Simulation summary

Compound & Symmetry & System & Functional & Volume per atom [Å3/atom] & observed \\
\hline
ordered In$_{0.5}$Ga$_{0.5}$P$_{0.75}$As$_{0.25}$ & Cmm2, No. 35 & - & PET-OMAD-S (machine-learned potential) & 23.3 & - \\
Li4CuPBrCl & Imm2 & - & PBEsol & 20.5 & - \\
Re$_2$CoSn$_3$ & Cmmm, No. 65 & - & HSE06 & 19.1 & - \\
CuPt-ordered GaP$_{0.5}$As$_{0.5}$ & - & - & LDA & 21.2 & - \\
Mo3WS12 & P4 & - & HSE06+D3 & 23.9 & - \\
Ta$_3$VC$_2$ & Pm, No. 6 & - & r2SCAN & 13.1 & - \\
InAl$_2$AsPSb & C2, No. 5 & - & PBEsol & 25.5 & - \\
CaCu$_2$As$_2$ & P$\bar{3}$m1, No. 164 & - & LDA & 18.2 & - \\
HgSnS & P21/m & - & PBEsol & 26.0 & - \\
Ti2SnO6 & P-31m & - & SevenNet-l3i5 (machine-learned potential) & 11.1 & - \\
VNi$_2$ & I4/mmm, No. 139 & - & SG4 & 11.2 & VNi2 (Immm): volume = 11.57 Å³/atom (diffraction) \\
B1 InP & - & (110)-plane biaxial strain: -1% & PBEsol & 20.1 & unstrained InP (F-43m): volume = 25.41 Å³/atom (diffraction) \\
MgPd$_5$ & Cmmm, No. 65 & (001)-plane biaxial strain: +2.4% & rMS-RPBEl & 15.2 & - \\
Y$_3$Ru$_2$In & P4/mmm, No. 123 & (110)-plane biaxial strain: +2% & WC & 21.7 & - \\
La$_2$Ir$_2$Ag & Immm, No. 71 & - & r2SCAN & 22.8 & - \\
tetragonal YSi$_2$ & - & (110)-plane biaxial strain: +3% & PET-OMat-S (machine-learned potential) & 20.1 & unstrained YSi2 (P6/mmm): volume = 17.71 Å³/atom (diffraction) \\
Al$_5$N$_2$As$_3$ & R3m, No. 160 & 3 GPa & HSE03 & 16.9 & - \\
ordered Sc$_{0.25}$In$_{0.5}$Al$_{0.25}$N & I$\bar{4}$, No. 82 & - & MACE-MPA-0 (machine-learned potential) & 14.2 & - \\
KInC$_2$O$_6$ & R$\bar{3}$, No. 148 & - & PBEsol & 13.2 & - \\
ordered Ga$_{0.25}$Al$_{0.75}$Sb$_{0.75}$As$_{0.25}$ & R3m, No. 160 & - & r2SCAN & 27.6 & - \\
SrZrO2Te & P4mm & - & r2SCAN & 21.5 & - \\
SrScAgSe$_3$ & Cmcm, No. 63 & - & HSE06 & 24.1 & - \\
SrZnC$_2$O$_6$ & R$\bar{3}$, No. 148 & - & WC & 11.5 & - \\
hexagonal MoTe$_2$ & - & 3 GPa & rev-vdW-DF2 & 24.0 & MoTe2 (P63/mmc) at ambient pressure: volume = 24.96 Å³/atom (diffraction) \\